Calculated properties

formula; symmetry; system; observed; theory; remark; result
RhMnTe; F-43m, No. 216; -; -; DFT (PBEsol); without LO-TO splitting; highest-frequency Γ mode without LO–TO splitting 207 cm⁻¹
Al3CoSc3Ge2; P-62m, No. 189; -; -; r2SCAN+rVV10; -; DOS near EF (about ±0.2 eV) 0.293 states/eV per atom
ordered In0.75Ga0.25As; Pmm2, No. 25; -; -; r2SCAN meta-GGA; -; highest Γ-point phonon frequency of the simulation cell 244.7 cm⁻¹
ordered Mg0.8Zn0.2O; I4/m, No. 87; (100) biaxial strain, ε = +0.5%; -; PET-MAD-S 1.6 (machine-learned potential); -; cell volume per atom 9.4 A^3/atom
MnCr3Hf2; R-3m, No. 166; uniaxial strain ∥ [11-20]: +3.6%; -; PET-OMat-S (machine-learned potential); without LO-TO splitting; highest-frequency Γ mode without LO–TO splitting 335 cm⁻¹
Zn3Au4Sc; P4/mmm, No. 123; -; -; r2SCAN+SOC; -; enthalpy of formation -0.42 eV atom⁻¹
AlInCdO4; Imma, No. 74; -; -; DFT (PBEsol); -; "softest optical mode frequency at q = 0 (negative if unstable) 105.2 cm⁻¹; direction-averaged optical dielectric constant 4.472; directionally averaged lattice thermal conductivity κL at 300 K 12.51 W m⁻¹ K⁻¹; direction-averaged lattice contribution to the thermal conductivity at 300 K with every element isotopically pure 12.66 W m⁻¹ K⁻¹; mean long-wavelength refractive index 2.115"
Pb2AlTaO6; Fm-3m; -1% biaxial strain in the (001) plane; -; DFT (PBEsol); -; theoretical direct gap Eg,dir 2.523 eV
GaInSe2Te; Cm, No. 8; (001) biaxial strain, ε = -2.25%; -; rVV10; -; "ΔE vs. the undeformed cell 8.659 meV atom⁻¹; avg. in-plane stress (+ = tension) -2.131 GPa"
ZnCa; Cmcm, No. 63; -; -; DFT (PBEsol); -; cell volume per atom 25.2 A^3/atom
VRb2Cl3F; Immm, No. 71; uniaxial strain ∥ [001]: +0.8%; -; HSE06 hybrid DFT; "not the ground state; without LO-TO splitting"; highest-frequency Γ mode without LO–TO splitting 344 cm⁻¹
K2SICl3Br2; Fmm2; -; -; HSE06 hybrid DFT; -; theoretical direct gap Eg,dir 2.431 eV
In4Sb3Bi; P-43m, No. 215; -; -; MACE-MPA-0 (machine-learned potential); -; softest optical mode frequency at q = 0 (negative if unstable) 37.36 cm⁻¹
Al4N3P; Pm, No. 6; -; -; vdW-DF-cx; -; hole conductivity effective mass (directional harmonic mean) 0.390 m_0
Zr2TaC3; P-3m1; -; -; r2SCAN meta-GGA; without LO-TO splitting; highest-frequency Γ mode without LO–TO splitting 642 cm⁻¹
CuRuP; F-43m, No. 216; -; -; DFT (PBEsol); -; cell volume per atom 13.2 A^3/atom
YRh2AlGa; Fmm2; -; -; DFT-LDA; doubtful: it includes the strain energy of another functional's geometry; mixing energy relative to YRh2Ga2 and YRh2Al2 in the I4/mmm structure -7.379 meV atom⁻¹
SnGaCu; F-43m, No. 216; -; -; r2SCAN meta-GGA; -; "elastic stiffness c44 26.03 GPa; Voigt-Reuss-Hill Poisson ratio ν_VRH 0.354; aggregate compressional wave velocity VP 3.897 km/s; transverse acoustic velocity vT in polycrystalline form 1.851 km/s; elastic-constant Debye temperature TD 232.5 K"
ZnAuAgSiTe4; I-4, No. 82; -; -; r2SCAN meta-GGA; -; "density ρ 6.360 g/cm3; average nearest-neighbor distance ⟨dNN⟩ 2.622 Å; lattice constant a 6.106 Å; lattice parameter c 12.73 Å; average distance from Au to its 4 nearest neighbors 2.723 Å; average distance from Ag to its 4 nearest neighbors 2.754 Å"
Mg2AuCu; P4/mmm; -; -; DFT (PBEsol); -; "DOS near EF (about ±0.2 eV) 0.290 states/eV per atom; average vF 11.18 10⁵ m/s; Hill-averaged shear modulus GH 34.22 GPa; isotropic Young's modulus in the Voigt–Reuss–Hill (VRH) scheme 90.58 GPa; elastic stiffness c11 147.3 GPa; elastic stiffness c12 28.08 GPa"
Pb2Cu2ScCa; P-3m1, No. 164; (0001) biaxial strain, ε∥ = +1.5%, ε⊥ = 0; -; r2SCAN meta-GGA; -; softest optical mode frequency at q = 0 (negative if unstable) 55.25 cm⁻¹
CSe; Pnma, No. 62; under 0.5 GPa; -; HSE06+D3; -; softest optical mode frequency at q = 0 (negative if unstable) -29.71 cm⁻¹
barium zinc oxide; Cmcm, No. 63; (010) biaxial strain, ε = -1%; -; DD-r2SCANH; -; theoretical electronic band gap 4.97 eV
scheelite zirconium orthogermanate; -; (001) biaxial strain, ε∥ = +1.5%, ε⊥ = 0; unstrained ZrGeO4 (I41/a): highest zone-centre phonon 802 cm⁻¹ (powder, Raman spectroscopy); rigid-ion Morse (force field); without LO-TO splitting; highest-frequency Γ mode without LO–TO splitting 863 cm⁻¹
CdMg2Ba3O6; C2, No. 5; -; -; CAM-B3LYP; -; B0 83 GPa
ZnMgBaSe3; Cmcm, No. 63; -; -; PET-OMat-S (machine-learned potential); -; B0 37 GPa
Zn2GeSiSb3As; P1, No. 1; -; -; MACE-MPA-0 (machine-learned potential); -; "Hill-averaged shear modulus GH 19.71 GPa; isotropic Young's modulus in the Voigt–Reuss–Hill (VRH) scheme 52.38 GPa; highest Γ-point phonon frequency of the simulation cell 315.2 cm⁻¹; mixing energy relative to Zn2GeSiAs4 and Zn2GeSiSb4 in the I-4 structure 11.71 meV atom⁻¹; Voigt-Reuss-Hill Poisson ratio ν_VRH 0.329; aggregate compressional wave velocity VP 3.888 km/s"
PbGe2SSeTe; I4mm, No. 107; -; -; DFT (PBEsol); -; hole conductivity effective mass (directional harmonic mean) 0.084 m_0
ε1-tricopper germanide; -; (010) biaxial strain, ε = +2%; -; r2SCAN meta-GGA; -; cell volume per atom 12.6 A^3/atom
BiGa2Rh4Nb4Sb; I-4, No. 82; -; -; HSE06 hybrid DFT; -; "density ρ 9.330 g/cm3; average nearest-neighbor distance ⟨dNN⟩ 2.570 Å; lattice constant a 6.070 Å; lattice parameter c 12.11 Å; average nearest-neighbor distance at the 8-coordinate Rh site 2.627 Å"
Ru2Sc3Zn; P4/mmm, No. 123; -; -; DFT (PBEsol); -; cell volume per atom 16.6 A^3/atom
B2NP; P-4m2, No. 115; -; -; PET-OMat-S (machine-learned potential); -; "Hill-averaged shear modulus GH 194.4 GPa; isotropic Young's modulus in the Voigt–Reuss–Hill (VRH) scheme 450.7 GPa; elastic stiffness c11 473.9 GPa; elastic stiffness c12 50.40 GPa; elastic stiffness c13 113.9 GPa; elastic stiffness c33 483.0 GPa"